Computed values

Crystal, Symmetry, Method, Remark, Theoretical band gap [eV], experimental value
KNaSc2Te4, R-3m, DD-r²SCANH with spin-orbit coupling, -, 1.42, -
tetragonal FeSc2B2, No. 129, r²SCAN, -, 0.00, -
orthorhombic InO(OH) (indium oxide hydroxide), No. 31, r²SCAN, -, 2.55, "optical gap = 3.7 eV (at an unstated temperature, by diffuse reflectance, on a powder)"
cubic Tl3TaPo4, No. 217, DD-r²SCANH with spin-orbit coupling, -, 1.08, -
CsRbPt, Pnma, HSE, -, 2.33, -
BiSI, Pnma, HSE, -, 2.47, "BiSI (orthorhombic paraelectric, Pnma): band gap = 1.57 eV (film, transmittance and reflectance)"
orthorhombic WMnI5, No. 40, r²SCAN+U+rVV10, -, 2.76, -
trigonal SnBi4Te7, No. 164, HSE, -, 0.81, -
cinnabar (mercury(II) sulfide), No. 152, HSE06+D3, -, 2.15, "band gap = 2.1 eV (cinnabar (alpha), direct)"
orthorhombic RbGeH3 (rubidium germyl), No. 62, evGW0, -, 4.88, -
triclinic Pd3BrCl5, No. 2, HSE, -, 2.16, -
kesterite CZGeS, -, r²SCAN, -, 1.02, "band gap = 2.07 eV (300 K, optical transmission)"
hexagonal Cs2S (dicesium sulfide), No. 194, HSE06+D3, -, 3.01, -
Lu2TlPb2, P4/mbm, r²SCAN, -, 0.00, -
La2Rh2Te, P63/mmc, r²SCAN, -, 0.00, -
beta-Zn2P2O7, C2/m, HSE, -, 5.89, -
tetragonal RhSbO4, No. 109, HSE, -, 2.01, -
tetragonal BeSrS2, No. 122, GGA-PBE, -, 2.69, -
trigonal ZrTeS, No. 156, HSE, -, 0.33, -
tetragonal InAuI4, No. 82, HSE, -, 2.63, -
Cs2TlLuF6, P21/c, HSE, -, 6.29, -
LiMnFeO3, Cc, r²SCAN+U, -, 1.91, -
monoclinic PdPrKO3, No. 12, HSE, 4f levels left out, 2.36, -
rhombohedral CrO3 (chromic anhydride), No. 146, r²SCAN+rVV10, -, 1.24, CrO3 (Ama2): optical gap = 2.0 eV (crystalline)
chalcopyrite CuBS2, -, HSE, -, 2.76, "band gap = 3.61 eV (powder, UV-Vis diffuse reflectance)"
K2SiS3, C2/m, HSE, -, 3.78, -
orthorhombic CrCsF5, No. 62, r²SCAN+rVV10, -, 1.01, -
monoclinic Zn3Se3·8H2O, No. 4, r²SCAN+rVV10, -, 2.64, -
tetragonal MnNa3AsCl2, No. 129, GGA-PBE, -, 0.41, -
rhombohedral Lu2CsF7, No. 166, HSE, -, 8.91, -
orthorhombic GaKGeS4, No. 40, r²SCAN, -, 2.88, -
tetragonal Tl3Cs2I5Br2, No. 123, r²SCAN+rVV10, -, 1.03, -